Ge3Zr2TiO9 (P3, No. 143), substitutional B on the Ge site (site 2 of 3), substituted fraction x = 1/9 | r²SCAN+rVV10 | total spin moment per cell 1 Bohr magnetons | maximum local spin moment 0.224 Bohr magnetons
La8Ag2Al (C2/m), (110) surface, 14.8 Å film | PBEsol | γ_surf 1.0 J/m2
NbTi2SnS8 (C2, No. 5) | HSE06+D3(BJ) | electronic DOS in a window of about ±0.4 eV centered on the Fermi energy 0.243 states/eV per atom
CdSiP2 (I-42d), (110) surface, 10.0 Å film | HISS+SOC | calculated Eg (direct) 2.046 eV [experiment: bulk CdSiP2 (chalcopyrite, I-42d): smallest direct gap = 2.75 eV (300 K, A, B, C transitions unresolved, electroreflectance)]
LiCo6Ge6 (P-31m, No. 162), substitutional Ga on the Ge site (site 3 of 3), substituted fraction x = 1/18 | PBEsol | ΔE_sub 0.3 eV
Cr3GaC(110) surface (Cmcm, No. 63), 10.9 Å slab | PBEsol | mean nearest-neighbor separation 2.023 angstrom | distance between the top and bottom atomic planes of the slab 9.691 angstrom | minimum nearest-neighbour distance 1.846 angstrom
Sc3InCr2O12 (Amm2) | PET-MAD-S 1.6 (machine-learned potential) | V/N 12 Å³/atom
Mg2LaPt2 (I4/mmm, No. 139) | r2SCAN | electronic DOS in a window of about ±0.2 eV centered on the Fermi energy 0.422 states/eV per atom
La2Co3Ir (R-3m) | MACE-MPA-0 (machine-learned potential) | V/N 17 Å³/atom
MnSeTe (P3m1, No. 156) | LDA | V/N 20 Å³/atom
Hf2Mo2C3(110) surface (C2/m, No. 12), 9.0 Å slab | HSE12s (remark: doubtful: it includes the strain energy of another functional's geometry) | γ_surf 3.0 J/m2
LaTaN2O (Pmc21, No. 26), substitutional P on the N site (4-fold site), substituted fraction x = 1/16 | evGW0@r²SCAN | calculated maximum bandgap in the neighbourhood of the Fermi energy 1.605 eV | calculated ε(lowest unoccupied) − ε(highest occupied) 1.605 eV [experiment: undoped LaTaN2O (monoclinic perovskite, C2/m): band gap = 1.95 eV (powder, UV-vis diffuse reflectance)]
PdAu2Zn2(10-11) surface (R-3m, No. 166), 10.8 Å slab | r2SCAN | γ_surf 1.3 J/m2
low-temperature orthorhombic NaCN (Pmmn), (001) surface, 9.7 Å film | PBEsol | electron affinity (EA) 2.8 eV
ZrNbMn4 (F-43m, No. 216), neutral antisite Nb on the Mn sublattice, 24-atom supercell | r²SCAN+rVV10 | electronic DOS in a window of about ±0.4 eV centered on the Fermi energy 0.801 states/eV per atom | near-EF spin polarization 26.92 % | total spin moment per cell 20.35 Bohr magnetons | maximum local spin moment 2.130 Bohr magnetons
SbTe (P-3m1), Bi substituting for Sb (site 1 of 3), 1 in 24 | LDA (remark: doubtful: it includes the strain energy of another functional's geometry) | ΔE_sub -0.2 eV